Experimentally, Ba3(PO4)2 (R-3m) has a formation enthalpy of -998 kcal/mol (298 K). When Ba3(PO4)2 [R-3m] is calculated with GGA-PBE, the ΔE_f is -2.87 eV/atom.

We ran r2SCAN+rVV10 on Rb2ScF5 [P4/mmm] and found that its bulk modulus B is 25 GPa.

When Li5SmPb2 [I41/amd] is calculated with r²SCAN (remark: 4f levels left out), the calculated band gap is 0.00 eV.

When CsNa2H3 [I4/mmm] is calculated with r²SCAN, the atomic volume is 19.5 Å^3/atom.

We ran r2SCAN linear response, Monte Carlo on Sm2CoCrO6 [P21/c] (transition: Curie) and found that its Curie temperature from linear-response exchange parameters is 176 K.

When Ti2CoBe [Fm-3m] is calculated with GGA-PBE, the maximum on-site magnetic moment is 0.98 μB, the spontaneous magnetization is 0.00 T, the absolute value of the spin polarization at E_F is 0.0 % and the lowest energy among non-FM spin configurations, referenced to FM is -32 meV per magnetic atom.

We ran r2SCAN+U on Na2Fe2MoO5 [C2] and found that its atomic volume is 10.9 Å^3/atom.

We ran r²SCAN on KTi2F9 [P4/mmm] and found that its ΔE_f is -3.52 eV/atom.

We ran r2SCAN+U on potassium tetrachlorochromate(II) [Cmce] (remark: the magnetic order is undecided) and found that its total magnetic moment per atom is 0.57 μB per atom.

In experiments on LuAgTe2 (P3m1), the density is 8.06 g/cm³ (trigonal, CuScS2 type, X-ray). We ran r2SCAN+rVV10 on LuAgTe2 [P3m1] and found that its ρ is 7.36 g/cm^3 and its atomization energy per atom is 4.15 eV/atom.

When BaMg2Ge2 [I4/mmm] is calculated with r2SCAN+rVV10, the ΔE_f is -0.57 eV/atom.

We ran r²SCAN on Ba5Zn2ON4 [I4/mmm] and found that its total magnetic moment per atom is 0.00 μB per atom.

When La3SbSe3 [Cc] is calculated with r2SCAN+rVV10, the total magnetic moment per atom is 0.00 μB per atom.

When Li4TiS4 [I-42m] (metal: Li) is calculated with r2SCAN+rVV10, the reduction limit V_red (vs. Li) is 1.74 V, the gravimetric lithium storage capacity in the initial reduction step is 131 mAh/g, the upper limit of the electrochemical stability window vs. Li is 2.27 V and the specific capacity for lithium removal in the first oxidation step is 263 mAh/g.

When Pt5SnSi [P4/mmm] is calculated with r²SCAN, the ρ is 16.54 g/cm^3, the formation energy with respect to competing phases is 125 meV/atom, the atomization energy per atom is 5.64 eV/atom and the Fermi-level density of states is 0.15 per eV per atom.

When thallous hexafluorophosphate [R-3m] is calculated with r2SCAN0, the ΔE_f is -2.81 eV/atom.

When nickel beryllide [P213] is calculated with r²SCAN, the atomic volume is 9.0 Å^3/atom.

When Li5S3 [I4/mmm] is calculated with r²SCAN, the atomic volume is 16.6 Å^3/atom.

We ran HSE on CsPF6 [R-3] and found that its calculated band gap is 9.99 eV.

We ran r²SCAN on LiPaO3 [Immm] and found that its atomic volume is 12.0 Å^3/atom.

When half-Heusler ZrPtPb (pH: 7) is calculated with a Pourbaix diagram (r2SCAN, with tabulated energies of ions and oxides), the ΔG_pbx (pH 7, 1.23 V) is 3.83 eV/atom, the proportion of atoms other than O and H forming aqueous or gaseous species at 1.23 V and pH 7 is 0.0 % and the volume ratio of oxygen-containing solid products to the parent phase at pH 7 and 1.23 V is 1.6.

As measured, GdPt (Pnma) has a volume of 22.25 Å³/atom (diffraction). When GdPt [Cmcm] is calculated with r²SCAN, the atomic volume is 22.7 Å^3/atom.

Experiment gives ThGeO4 (I41/amd) a volume of 14.24 Å³/atom (diffraction). When scheelite thorium orthogermanate is calculated with r²SCAN, the atomic volume is 12.8 Å^3/atom.

We ran r²SCAN on GdNi5H3 [P31m] and found that its maximum on-site magnetic moment is 6.91 μB, its spontaneous magnetization is 0.00 T, its absolute value of the spin polarization at E_F is 0.0 % and its lowest energy among non-FM spin configurations, referenced to FM is -28 meV per magnetic atom.